Computed values

## Cu2MgGeS2Te2 (No. 5)
r²SCAN results
average volume per atom: 23.5 Å^3/atom

## CsLiZrF6 (No. 149), +1.5% equibiaxial strain in (0001)
PBEsol results
average volume per atom: 18.8 Å^3/atom

## PtPd2Cu9 (No. 139), I4/mmm-ordered, unlike-pair fraction 56%
r²SCAN results
average volume per atom: 12.5 Å^3/atom

## TeSeO4 (No. 46), -4.5% equibiaxial strain in (100)
r²SCAN results
average volume per atom: 14.3 Å^3/atom
measured: unstrained TeSeO4 (P1): volume = 15.14 Å³/atom (diffraction)

## AgH4C2N3Te2 (No. 14)
LDA results
average volume per atom: 14.8 Å^3/atom

## Y6As2SbBi3 (No. 12)
PET-MAD-S 1.6 (machine-learned potential) results
average volume per atom: 28.8 Å^3/atom

## Ru3OsTe4Se4 (No. 12), +0.75% uniaxial deformation along [100]
PBEsol results
average volume per atom: 20.6 Å^3/atom

## KAg3ZrSe2S2 (No. 35), +2% equibiaxial strain in (001)
PBEsol results
average volume per atom: 27.2 Å^3/atom

## Ir3Pb4 (No. 166)
optPBE-vdW results
average volume per atom: 23.6 Å^3/atom

## In5AlP4Sb2 (Pmm2)
PET-OMat-S (machine-learned potential) results
average volume per atom: 28.5 Å^3/atom

## Fe2Co7Pt3 (No. 8), -1% equibiaxial strain in (001)
PBEsol results
average volume per atom: 11.8 Å^3/atom

## ZnSiO3 (No. 72), +2% uniaxial deformation along [001]
r²SCAN results
average volume per atom: 13.9 Å^3/atom
measured: unstrained ZnSiO3 (C2/c): volume = 11.05 Å³/atom (diffraction)